DFT results

ZrGe2SiO8 [No. 143]; rigid-ion Morse (force field); volume: 21.0 Å^3/atom
omega-phase Ti; GGA-PBE; volume: 17.2 Å^3/atom [lab value: Ti (P63/mmc): volume = 17.64 Å³/atom (diffraction)]
Sc2LaS4Br [No. 123], +3% shear, axes [001] and [100]; HSE; computed smallest direct gap: 1.522 eV
RuIr2CoSi4 [No. 6], at p = 6 GPa; GGA-PBEsol; N(E) within ~0.2 eV of E_F: 0.282 states/eV per atom; spin polarization near the Fermi level: -28.81 %; highest spin magnetic moment among all atomic sites: 0.275 μB
Sn4Cu3Au [No. 12]; r²SCAN (remark: doubtful: it includes the strain energy of another functional's geometry); E_form: -0.02 eV atom⁻¹
MgLiF3 [Pm-3m]; r²SCAN; computed E_g: 6.97 eV
Ti3C2Ge [No. 194]; WC; N(E) within ~0.4 eV of E_F: 0.317 states/eV per atom
perovskite KNiF3 [Pm-3m], +0.8% biaxial strain in the (001) plane; GGA-PBEsol (remark: doubtful); softest optical mode frequency at q = 0 (negative if unstable): 136.7 cm-1
Cd2Zn3S4Se [R3m], at 1 GPa; GGA-PBEsol; electron band mass: 0.13 m0
cubic Ag2O [Pn-3m]; RPBE (remark: without LO-TO splitting); highest-frequency Γ mode without LO–TO splitting: 477 cm-1 [lab value: highest zone-centre phonon = 540 cm⁻¹ (powder, 300 K, far-infrared absorption)]
SnSi4CGe4 [Cm]; GGA-PBEsol; E_form: 0.20 eV atom⁻¹
B31 RhGe, uniaxial strain ∥ [100]: +1.6%; GGA-PBEsol; volume: 14.9 Å^3/atom [lab value: unstrained RhGe (Pnma): volume = 15.01 Å³/atom (diffraction)]
ordered BaZr0.5Ti0.5O3 [No. 123], -2.4% isotropic strain within the (110) plane; AM05; computed E_g: 2.09 eV [lab value: unstrained BaZr0.5Ti0.5O3 (alloy, Pm-3m): band gap = 3.3 eV (diffuse reflectance)]
α-NiS [P63/mmc], +2% uniaxial strain along [1-100]; DFT-LDA (remark: without LO-TO splitting); highest-frequency Γ mode without LO–TO splitting: 308 cm-1 [lab value: unstrained NiS (R3m): highest zone-centre phonon = 370 cm⁻¹ (Raman)]
ordered LiIn0.75Ga0.25Se2 [No. 160], -0.5% isotropic strain within the (0001) plane; PET-MAD-S 1.6+D3(BJ) (machine-learned potential); volume: 24.7 Å^3/atom
rutile-type ZrO2; GGA-PBEsol; computed smallest direct gap: 3.587 eV [lab value: ZrO2 (monoclinic, P21/c): smallest direct gap = 5.3 eV (electron energy loss spectroscopy)]
VHfO4 [No. 4]; GGA-PBEsol (remark: doubtful: it includes the strain energy of another functional's geometry); E_form: -2.94 eV atom⁻¹
Na3AsSe3 [No. 198], -1.2% isotropic strain within the (001) plane; HSE03 (remark: doubtful: the k-points may have missed a band edge, or a crossing of bands); computed smallest direct gap: 2.736 eV
TaC [No. 187], lattice fixed to that of TaN; WC; N(E) within ~0.2 eV of E_F: 0.748 states/eV per atom; mean carrier speed at the Fermi energy: 4.041 10⁵ m/s
HgZr4GeC2 [No. 187]; PET-MAD-S 1.6 (machine-learned potential); softest optical mode frequency at q = 0 (negative if unstable): 58.54 cm-1
Li4SrSe2F2 [P4/mmm]; PET-MAD-S 1.6+D3(BJ) (machine-learned potential); volume: 21.3 Å^3/atom
B1 BaS, lattice fixed to that of BaSe; GGA-PBEsol; ⟨d_NN⟩: 3.290 Å; average S-site bond length (6 nearest neighbors): 3.290 Å
Ag2NaBr2I [No. 156]; SevenNet-0 (machine-learned potential); E_form: -0.77 eV atom⁻¹
ordered Ge0.5Si2.5N4 [No. 6], +1.6% isotropic strain within the (001) plane; PBE+D3(BJ); computed smallest direct gap: 4.083 eV
TiN, -1.5% isotropic strain within the (001) plane; GGA-PBE; calculated density: 5.495 g/cm^3; ⟨d_NN⟩: 2.092 Å; d_min(Ti–first shell): 2.092 Å; first-shell Ti bond distance (max.): 2.137 Å; out-of-plane strain ε_⊥ for the (001) orientation: 0.605 % [lab value: unstrained TiN (cubic (fcc), Fm-3m): density = 5.4 g/cm³]
HT-clinoenstatite MgSiO3, -3% isotropic strain within the (001) plane; rigid-ion Morse (force field); volume: 10.5 Å^3/atom [lab value: unstrained MgSiO3 (Pbca): volume = 10.42 Å³/atom (diffraction)]
Se [C2/m], at 4.5 GPa; r²SCAN; first-shell Se bond distance (max.): 3.016 Å; (V − V_0)/V_0: -6.670 %
ZnMgSiO4 [No. 12], uniaxial strain ∥ [010]: -2%; rigid-ion Morse (force field); ΔE vs. the undeformed cell: 1.045 meV per atom; axial stress under uniaxial loading (tensile positive): -1.654 GPa
Pb4SnSe5 [I4/mmm]; GFN1-xTB (tight binding); softest optical mode frequency at q = 0 (negative if unstable): 19.43 cm-1
ordered Sn0.25Si0.75O2 [No. 25]; HSE (remark: doubtful: it includes the strain energy of another functional's geometry); energy relative to the ordered Immm structure: 20.75 meV per atom
cubic TiBaO3 [No. 221]; GGA-PBE; softest optical mode frequency at q = 0 (negative if unstable): -238.1 cm-1
BiIn [No. 225]; GGA-PBEsol; volume: 29.8 Å^3/atom [lab value: BiIn (P4/nmm): volume = 29.88 Å³/atom (diffraction)]